Compound & Space group & System & observed & Method & Remark & Volume [Å³/atom] \\
\hline
SbTe4 & P4/mcc & - & - & PET-OMAD-S (machine-learned potential) & - & 30.9 \\
B20 OsSi & - & biaxially strained by +2% in the (111) plane & unstrained OsSi (P213): volume = 13.22 Å³/atom (diffraction) & PBE & - & 14.1 \\
ordered In0.5Ga0.5N & Cm & -1.5% axial strain in the [001] direction & - & GFN1-xTB (tight binding) & - & 14.8 \\
PtSeTe & P3m1 & +2.4% uniaxial strain along [11-20] & - & PBEsol & - & 22.0 \\
Sn3SSeTe & I4mm & biaxially strained by +2% in the (100) plane & - & PBEsol & - & 28.0 \\
FeSbS2Se2 & P-6m2 & - & - & rVV10 & not the ground state & 21.8 \\
LuNiAu12 & Fm-3c & - & - & PBE & - & 19.4 \\
Mg3MnZn2O6 & P3m1 & - & - & MACE-MPA-0 (machine-learned potential) & not the ground state & 12.5 \\
rutile HfO2 & - & - & HfO2 (P21/c): volume = 11.53 Å³/atom (diffraction) & PBE & doubtful & 12.9 \\
Hg2Ga & P-62m & - & - & PET-OMat-S (machine-learned potential) & - & 24.7 \\
galena (PbS) & Fm-3m & - & volume = 25.86 Å³/atom (120 K, diffraction) & PET-OMat-S (machine-learned potential) & - & 27.0 \\
BeZn2SSe2 & P3m1 & - & - & PBEsol & - & 19.6 \\